| Formula | Space group | Case | Functional | Remark | Formation energy [eV/atom] | observed |
|---|---|---|---|---|---|---|
| Ti2SiGeO8 | Pmma | - | SevenNet-0 (machine-learned potential) | - | -2.6 | - |
| Sn2InN | R3m | - | SG4 | - | 0.2 | - |
| NbPtS$_{3}$Se | P3m1, trigonal | - | r2SCAN | doubtful: it includes the strain energy of another functional's geometry | -0.8 | - |
| Cs$_{2}$AuAs | Cmcm, orthorhombic | - | r2SCAN+D3(BJ) | - | -0.6 | - |
| ordered Sb$_{2.5}$P$_{3}$As$_{0.5}$Ga | R3m, rhombohedral | - | r2SCAN | doubtful: it includes the strain energy of another functional's geometry | 0.1 | - |
| Cs2LiInCl6 | Fm-3m | - | r2SCAN | - | -1.9 | - |
| Ba$_{2}$WAgO$_{6}$ | C2/m, monoclinic | - | PBEsol | - | -2.2 | - |
| GaAl$_{5}$P$_{5}$As | P3m1, trigonal | - | LDA | doubtful: it includes the strain energy of another functional's geometry | -0.5 | - |
| HfLi4Zn | F-43m | - | WC | doubtful: it includes the strain energy of another functional's geometry | 0.3 | - |
| ordered Hf$_{0.5}$Zr$_{0.5}$In$_{3}$ | P4/nmm, tetragonal | - | PET-MAD-S 1.6 (machine-learned potential) | - | -0.3 | - |
| Y5Ge3 | P63/mcm | - | SevenNet-0 (machine-learned potential) | - | -0.8 | formation enthalpy = -719 kJ/mol (give or take 0.052, at 298 K) |
| Bi2Sb2SeTe5 | Cm | - | PET-MAD-S 1.6+D3(BJ) (machine-learned potential) | - | -0.2 | - |
| CdSn3Se4 | R-3m | R3m order with 12% unlike pairs | r2SCAN | - | -0.5 | - |
| FeRh$_{2}$Al$_{3}$ | P4/mmm, tetragonal | - | PET-OMat-S (machine-learned potential) | - | -0.8 | - |
| Sr₂MgPBi | P4/mmm | - | PBEsol | - | -0.8 | - |
| Ta$_{3}$Rh$_{3}$Cu$_{4}$ | P3m1, trigonal | - | PBEsol | - | 0.1 | - |
| Mn$_{4}$Co$_{2}$PdNi | Amm2, orthorhombic | - | PET-OMat-S (machine-learned potential) | - | -0.1 | - |
| La$_{2}$FeTe | R-3m, rhombohedral | - | PBEsol | - | -0.4 | - |
| Mg4Pt2GaGe | P-6m2 | - | MACE-MPA-0 (machine-learned potential) | - | -0.6 | - |
| Ti5IrGa2 | I4/mmm | - | PBEsol | - | -0.5 | - |
| Sn$_{2}$In$_{2}$Te$_{5}$ | P3m1, trigonal | ordered, space group P3m1, 36% unlike pairs | rev-vdW-DF2 | - | -0.3 | - |
| Pt$_{5}$PbGe | P4/mmm, tetragonal | - | MACE-MPA-0 (machine-learned potential) | - | -0.2 | - |
| Rb2Ge3Te5 | C2/m | - | LDA | doubtful: it includes the strain energy of another functional's geometry | -0.4 | - |
| Na$_{2}$ZnSiS$_{4}$ | Pc, monoclinic | - | PET-MAD-S 1.6 (machine-learned potential) | - | -1.1 | - |